DFT results

When BeOsSi in I4mm is calculated with DFT (PBE), the volumetric mass density is 10.97 g/cc, the formation energy ΔEcp relative to the most competing phases is -109 meV/atom and the cohesive energy of the solid is 6.05 eV/atom.
We ran DD-r²SCANH with spin-orbit coupling on CuAcSrH6 in Cm and found that its DD-r2SCANH minimum direct gap minus fundamental gap is 0.26 eV.
We ran DFT (r2SCAN) on Al2BaNF5 in Immm and found that its calculated band-gap energy is 1.88 eV.
When GdEu3NaS5 in Cm is calculated with DFT (PBE), the largest atom-resolved magnetic moment is 6.74 μB, the saturation magnetic polarisation Js is 0.67 T, the absolute value of the spin polarization at EF is 85 % and the E(lowest non-FM order) − E(FM) is -7 meV per magnetic atom.
When ZnNi9Ta2 in P-3m1 is calculated with DFT (r2SCAN), the magnetic moment per atom is 0.00 Bohr magnetons per atom.
When ZnK2Te2 (Ibam) is measured, the band gap is 3.0 eV (powder, optical). When ZnK2Te2 in I4/mmm is calculated with an optimally tuned hybrid with spin-orbit coupling, the calculated band-gap energy is 4.36 eV.
When VMn2F6 in C2/m is calculated with r²SCAN+U, the magnetic moment per atom is 0.00 Bohr magnetons per atom.
We ran r²SCAN linear response, Monte Carlo on Fe2BaOS2 in Pmmn (transition: Néel) and found that its Néel temperature from linear-response theory is 342 K.
When Fe3TlNa2O6 in P1 is calculated with DFT (r2SCAN), the volumetric mass density is 4.46 g/cc and the cohesive energy of the solid is 4.52 eV/atom.
We ran HSE06+D3 on Mg2PbI6 in P-3m1 and found that its magnetic moment per atom is 0.00 Bohr magnetons per atom.
When BiSrO2Cl in I4_1/amd is calculated with r²SCAN+rVV10, the V/N is 20.0 Å³/atom.
We ran DFT (PBE) on SiB2O5 in Cc and found that its formation energy is -2.51 eV/atom.